Simulation summary

Formula  Space group  Case  lab value  Method  Result
Pb8Sn2S5Se5  #2  Ga dopant on a Sn site, substitution level 1/4  -  DFT (PBEsol)  lattice constant a 4.205 Å; lattice constant b 7.291 Å; lattice constant c 17.31 Å; mean distance from the doped site to its 6 nearest neighbours 2.851 Å; change in volume per atom -0.855 %
ordered Mg0.8Zn0.2Se  #119  -  -  HSE06 hybrid DFT  lattice constant a 4.162 Å; lattice constant c 29.57 Å; density 3.615 g/cm³; mean distance to the nearest neighbour 2.546 Å; shortest distance between two atoms 2.494 Å
IrNiGe2Si2  #166  As dopant on a Ge site, substitution level 1/8  -  r2SCAN meta-GGA  lattice constant a 3.988 Å; lattice constant c 19.94 Å; mean distance from the doped site to its 4 nearest neighbours 2.482 Å; change in volume per atom 0.312 %
Pt5Al  #12  -  -  r2SCAN meta-GGA  lattice constant a 11.89 Å; lattice constant b 2.818 Å; lattice constant c 5.552 Å; density 18.51 g/cm³; mean distance to the nearest neighbour 2.671 Å; β of the conventional cell 104.8 °
CuZn2Al  I4/mmm  -  -  r2SCAN meta-GGA  lattice constant a 3.761 Å; lattice constant c 7.732 Å; density 6.720 g/cm³; mean distance to the nearest neighbour 2.659 Å; shortest distance between two atoms 2.659 Å
K3SiTe3  #12  -  a = 9.652, b = 13.621, c = 8.902 Å (on the paper's own axes)  r2SCAN meta-GGA  lattice constant a 9.688 Å; lattice constant b 13.78 Å; lattice constant c 8.915 Å
zinc-blende indium monophosphide  #216  Li dopant on an In site, substitution level 1/16  -  r2SCAN meta-GGA  lattice constant a 5.881 Å; mean distance from the doped site to its 4 nearest neighbours 2.450 Å; change in volume per atom -1.145 %
LaIrAl2  #160  Ni dopant on an Ir site, substitution level 1/16  -  r2SCAN meta-GGA  lattice constant a 4.356 Å; lattice constant c 16.03 Å; mean distance from the doped site to its 7 nearest neighbours 2.585 Å; change in volume per atom -0.242 %
Na2MgAlF7  Imma  Cl substituting for F (next to 1 Al), 1 in 28  -  HSE06 hybrid DFT  lattice constant a 7.105 Å; lattice constant b 10.06 Å; lattice constant c 7.481 Å; mean distance from the doped site to its nearest neighbour 2.314 Å; change in volume per atom 2.736 %
m-lanthanum orthovanadate  -  Rh dopant on a vanadium site, substitution level 1/4  -  HSE06 hybrid DFT  lattice constant a 6.744 Å; lattice constant b 7.297 Å; lattice constant c 8.325 Å; mean distance from the doped site to its 4 nearest neighbours 1.821 Å; change in volume per atom 0.973 %
MgLa2P2  #127  -  -  r2SCAN meta-GGA  lattice constant a 7.779 Å; lattice constant c 4.038 Å; density 4.948 g/cm³; mean distance to the nearest neighbour 2.899 Å; shortest distance between two atoms 2.894 Å
Zr3Ir  #5  -  -  r2SCAN meta-GGA  lattice constant a 12.20 Å; lattice constant b 10.77 Å; lattice constant c 5.724 Å